First-principles data

compound & symmetry & system & method & remark & result & measured \\
\hline
β-dimolybdenum nitride & - & -2% biaxial strain in the (001) plane & MACE-MPA-0 (machine-learned potential) & - & mean atomic volume 12.0 A^3/atom & unstrained Mo2N (I41/amd): volume = 11.76 Å³/atom (diffraction) \\
rhombohedral yttrium orthoaluminate & R32, #155 & -3% uniaxial strain along [0001], other dimensions held & DFT-PBE & doubtful & hole eff. mass (directional harmonic avg.) 1.724 mₑ & - \\
hexagonal Ba$_{2}$Hf$_{2}$P$_{3}$Br$_{3}$ & P$\bar{6}$m2, #187 & - & PET-MAD-S 1.6 (machine-learned potential) & - & mean atomic volume 28.1 A^3/atom & - \\
tetragonal HfZr$_{2}$NbO$_{8}$ & P$\bar{4}$m2, #115 & at 12 GPa & PET-MAD-S 1.6 (machine-learned potential) & - & mean atomic volume 10.4 A^3/atom & - \\
monoclinic ordered Mg$_{0.25}$Cd$_{0.5}$Zn$_{0.25}$Se & Cm, #8 & - & MACE-MPA-0+D3(BJ) (machine-learned potential) & - & isotropic shear modulus μ (Hill approximation) 15.03 GPa; VRH Young's modulus 40.90 GPa & - \\
tetragonal ordered Cd$_{0.5}$Hg$_{0.5}$S$_{0.5}$Te$_{0.5}$ & P4/mmm, #123 & on the lattice of PbHgSTe & DFT-PBEsol & - & average nearest-neighbor distance 2.916 Å; avg. NN distance at the Cd site (6 neighbors) 2.999 Å & - \\
titanium trisulfide & - & ultrathin sheet & DFT (LDA) & - & IP 5.58 eV & - \\
orthorhombic ordered In$_{0.5}$Al$_{0.5}$P$_{0.5}$As$_{0.5}$ & Pmm2, #25 & at 2 GPa & DFT-PBEsol & - & mean atomic volume 23.4 A^3/atom & - \\
Zr2GaBiTe2 & P-4m2 & - & MS2 & doubtful & near-Fermi-level density of states (DOS, window half-width ≈ 0.2 eV) 0.193 states/eV per atom & - \\
rhombohedral Mg$_{2}$Zn & R32, #155 & - & BLYP & - & near-Fermi-level density of states (DOS, window half-width ≈ 0.2 eV) 0.324 states/eV per atom & - \\
trigonal NbWMo$_{2}$S$_{8}$ & P3m1, #156 & +2% biaxial strain in the (0001) plane & PBE+D3(BJ) & - & ε$_{⊥}$ (normal to the (0001) plane) -0.561 % & - \\
cuprite (cuprous oxide) & - & +3% shear strain between [001] and [110] & DFT-PBE & without LO-TO splitting & highest optical phonon frequency at Γ 612 1/cm & unstrained Cu2O (Pn-3m): highest zone-centre phonon = 79 meV (Γ4- (Γ15-) mode) \\
TiVO4 & Pmn21 & - & DFT (r2SCAN) & - & total magnetic moment per atom 0.17 μB/atom & - \\
4H-silicon carbide & - & +2.4% biaxial strain in the (0001) plane & HSE06@PBE & - & calculated VBM–CBM gap 3.01 eV & unstrained SiC (4H polytype, P63mc): band gap = 3.26 eV \\
ZnO & F-43m & - & DFT-PBEsol & - & hole eff. mass (directional harmonic avg.) 0.329 mₑ & ZnO (P63mc): hole mass = 0.59 m_e (overall value) \\
Ti2PtNiSi4 & Pm & +1% biaxial strain in the (010) plane, other dimensions held & PW91 & - & near-Fermi-level density of states (DOS, window half-width ≈ 0.2 eV) 0.616 states/eV per atom & - \\
TaNO & C2/m & - & PBE0@PBE & - & calculated smallest valence-to-conduction band gap at the same k-point 4.414 eV & smallest direct gap = 2.59 eV (powder, optical) \\
wurtzite GaN & P63mc & - & DFT-PBE & - & isotropic shear modulus μ (Hill approximation) 104.4 GPa; VRH Young's modulus 260.1 GPa; elastic stiffness coefficient c$_{11}$ 323.2 GPa; elastic stiffness coefficient c$_{12}$ 111.3 GPa; elastic stiffness coefficient c$_{13}$ 77.99 GPa & shear modulus = 121 GPa (wurtzite, single crystal, indentation), Young's modulus = 295 GPa (nanoindentation), C11 = 390 GPa (single crystal, 300 K), C12 = 145 GPa (wurtzite, single crystal, bulk), C13 = 106 GPa (wurtzite, single crystal, bulk) \\
AlH3 & R-3c & +1% uniaxial strain along [0001] & DFT (LDA) & - & lowest zone-centre optic mode frequency (negative when imaginary) 269.6 1/cm & - \\
InGaP2 & P-4m2 & - & DFT (r2SCAN) & - & hole eff. mass (directional harmonic avg.) 0.206 mₑ; isotropic shear modulus μ (Hill approximation) 43.13 GPa; VRH Young's modulus 109.3 GPa; elastic stiffness coefficient c$_{11}$ 144.2 GPa; elastic stiffness coefficient c$_{12}$ 31.14 GPa & - \\
tetragonal TaIrCo$_{2}$ & P4/mmm, #123 & +1.12% shear strain between [110] and [001] & DFT-PBE & - & near-Fermi-level density of states (DOS, window half-width ≈ 0.2 eV) 0.820 states/eV per atom; Fermi velocity averaged over the Fermi surface 2.989 10⁵ m/s; E$_{strained}$ − E$_{unstrained}$ 0.978 meV per atom; shearing stress 2.124 GPa & - \\
PbGe2SiO8 & P2 & - & SCAN & doubtful & hole eff. mass (directional harmonic avg.) 2.434 mₑ & - \\
hexagonal Cd$_{3}$B$_{2}$Pb$_{3}$C$_{2}$ & P$\bar{6}$m2, #187 & - & DFT (r2SCAN) & - & near-Fermi-level density of states (DOS, window half-width ≈ 0.2 eV) 0.401 states/eV per atom & - \\
trigonal YMoSe$_{3}$ & P3m1, #156 & +1.2% biaxial strain in the (0001) plane & PBE+D3(BJ) & - & total magnetic moment per atom 0.28 μB/atom & - \\
half-Heusler TiPtGe & F-43m & - & DFT-PBE & - & ΔH$_{f}$ -0.87 eV/atom & - \\
BaPbHf2O6 & Pmm2 & +1.6% uniaxial strain along [001] & DFT-PBE & - & mean atomic volume 14.9 A^3/atom & - \\
Sr2MnCoO6 & Fm-3m & -2.4% uniaxial strain along [110], other dimensions held & DFT-PBE & - & total magnetic moment per atom 0.55 μB/atom & - \\
double perovskite Sr2AlTaO6 & Fm-3m & - & DFT (LDA) & - & mean atomic volume 11.4 A^3/atom & - \\
WMoS4 & P-6m2 & -1% biaxial strain in the (0001) plane & PBE+D3(BJ) & - & E$_{strained}$ − E$_{unstrained}$ 3.488 meV per atom; mean in-plane stress σ$_{∥}$ (positive = tensile) -3.050 GPa & - \\
cubic zinc metatitanate & Pm$\bar{3}$m, #221 & on the lattice of CdTiO3 & DFT-PBEsol & doubtful & near-Fermi-level density of states (DOS, window half-width ≈ 0.2 eV) 0.114 states/eV per atom & - \\
monoclinic HfSi$_{4}$Ge$_{5}$ & Cm, #8 & - & DFT-PBEsol & - & near-Fermi-level density of states (DOS, window half-width ≈ 0.2 eV) 0.159 states/eV per atom & - \\
orthorhombic ordered Mg$_{0.25}$Cd$_{0.5}$Zn$_{0.25}$O & Amm2, #38 & -1.2% biaxial strain in the (001) plane & DFT-PBEsol & - & distance from oxygen to the furthest atom in its first coordination sphere 2.192 Å; ε$_{⊥}$ (normal to the (001) plane) 1.815 % & - \\